When Y2Cu3In (Cm) is calculated with DFT (PBEsol), the electronic density of states near the Fermi level (within about 0.2 eV) is 0.602 states/eV per atom, the Hill shear modulus is 25.85 GPa, the VRH Young's modulus is 70.61 GPa, the Drude plasma energy ħω_p averaged over directions is 3.638 eV, the direction-averaged resistivity scaling figure of merit (ρ0λ) is 15.24 10⁻¹⁶ Ω m² and the Poisson's ratio (Hill) is 0.366.
We ran MACE-MPA-0 (machine-learned potential) on Sc3InO (Pm-3m) and found that its ΔHf is -1.54 eV atom⁻¹.
When TaRuCo (P63/mmc) (at 9 GPa) is calculated with SG4 (remark: without LO-TO splitting), the highest-frequency Γ mode without LO–TO splitting is 290 cm^-1.
When zinc-blende BP (F-43m) (-3% biaxial strain in the (110) plane, other dimensions held) is calculated with hybrid DFT (HSE06), the computed lowest direct band-gap energy E_dir is 4.128 eV. Experimentally, BP (F-43m) has a smallest direct gap of 4.25 eV (film, photo- and electroreflectance).
We ran HSE06+BSE on barium yttrium oxide (Fd-3m) and found that its refractive index at 589 nm including excitonic effects is 2.028.
We ran DFT (r2SCAN) on ZrS (P4/nmm) (-0.8% biaxial strain in the (110) plane) and found that its unit-cell parameter a is 3.591 Å, its lattice constant c is 5.510 Å, its ρ is 5.764 g/cm3, its average distance from each atom to its closest neighbor is 2.600 Å, its shortest Zr nearest-neighbour distance is 2.600 Å and its distance from zirconium to the furthest atom in its first coordination sphere is 2.833 Å. When unstrained ZrS (tetragonal, P4/nmm) is measured, a = 3.55, c = 6.31 Å.
We ran r²SCAN+D3(BJ)-ATM on selenium (Cmme) and found that its cell volume per atom is 30.0 Å³/atom. When Se (P21/c) is measured, the volume is 29.25 Å³/atom (150 K, diffraction).
We ran HSEsol on WPtAg (P4/nmm) (biaxially strained by -1.2% in the (001) plane) and found that its computed energy band gap is 0.00 eV.